First-principles data

PdAuNiSn2 (space group No. 156), (10-10) plane strained biaxially by +0.5% by hybrid DFT (HSE06) → DOS within ~0.2 eV of E_F 0.270 states/eV per atom, strain energy E_s 0.491 meV/atom, mean biaxial stress (tension positive) 0.783 GPa
Ga3B4As7 (space group No. 160) by DFT-PBEsol → frequency of the lowest Γ-point optical mode (negative values denote imaginary frequencies) 41.84 1/cm, directionally averaged lattice thermal conductivity κ_L at room temperature 31.68 W/(m K), lattice thermal conductivity κ_⊥ (normal to c) at room temperature 39.36 W/(m K), κ_ph ∥ c at room temperature 16.31 W/(m K), average κ_L at room temperature (isotopically pure) 32.55 W/(m K)
In2Ga2P3Sb (space group R3m) by DFT (LDA) (remark: doubtful: it includes the strain energy of another functional's geometry) → enthalpy of formation -0.2 eV atom⁻¹
ZrTaIr2 (space group No. 6) by DFT (r2SCAN) → length of lattice vector a 3.090 Å, b lattice parameter 4.377 Å, c-axis lattice parameter 5.331 Å, ρ_calc 15.78 g/cm³, mean distance to the closest neighbouring atom 2.685 Å, conventional unit-cell parameter β 106.6 degrees
PtS2Cl2 (space group No. 12), +1.6% [010] uniaxial strain by rVV10 → strain energy E_s 1.585 meV/atom, uniaxial stress (tension positive) 1.487 GPa
K6OTe2 (space group No. 225) by DFT (r2SCAN) (remark: without LO-TO splitting) → highest optical phonon frequency at Γ 340 1/cm
Cd7Sn (space group No. 225), with the lattice vectors of Ag7Sn by DFT (LDA) → DOS within ~0.2 eV of E_F 0.310 states/eV per atom
Ti2Pt2GeSi (space group P-4m2) by SevenNet-l3i5 (machine-learned potential) → Voigt–Reuss–Hill shear modulus 39.71 GPa, E_VRH 109.5 GPa, C11 209.6 GPa, C12 111.2 GPa, C13 130.2 GPa, C33 184.1 GPa
MgZnCd5Te7 (space group Cm) by OFR2 (remark: doubtful: it includes the strain energy of another functional's geometry) → mixing enthalpy with respect to Imm2 Mg2Cd5Te7 and Imm2 Zn2Cd5Te7 0.759 meV/atom
Mg2Y2LuIn (space group No. 164) by DFT (r2SCAN) → cell volume per atom 26 Å³/atom
CdP2 (space group No. 164) by DFT (LDA) → DOS within ~0.2 eV of E_F 0.159 states/eV per atom, mean carrier speed at the Fermi energy 6.289 10⁵ m/s
LaAgPt2Tl2 (space group No. 66) by DFT (r2SCAN) → ρ_calc 13.00 g/cm³, mean distance to the closest neighbouring atom 2.897 Å, length of lattice vector a 5.931 Å, b lattice parameter 9.996 Å, c-axis lattice parameter 9.013 Å, Tl-site bond length averaged over the 6 nearest neighbours 2.816 Å
YPtPdIn (space group No. 216) by DFT-PBEsol → frequency of the lowest Γ-point optical mode (negative values denote imaginary frequencies) 71.71 1/cm
Pd (space group Fm-3m), +1.5% biaxial strain in the (111) plane by DFT (r2SCAN) → cell volume per atom 15 Å³/atom; vs experiment: unstrained Pd (Fm-3m): volume = 14.71 Å³/atom (diffraction)
Ti3MoRh2 (space group No. 123) by DFT (r2SCAN) → ρ_calc 8.197 g/cm³, mean distance to the closest neighbouring atom 2.664 Å, length of lattice vector a 3.118 Å, c-axis lattice parameter 9.281 Å, Rh-site bond length averaged over the 14 nearest neighbours 2.873 Å
Rb2SeSO5 (space group No. 1) by DD-r2SCANH → calculated E_g (direct) 7.880 eV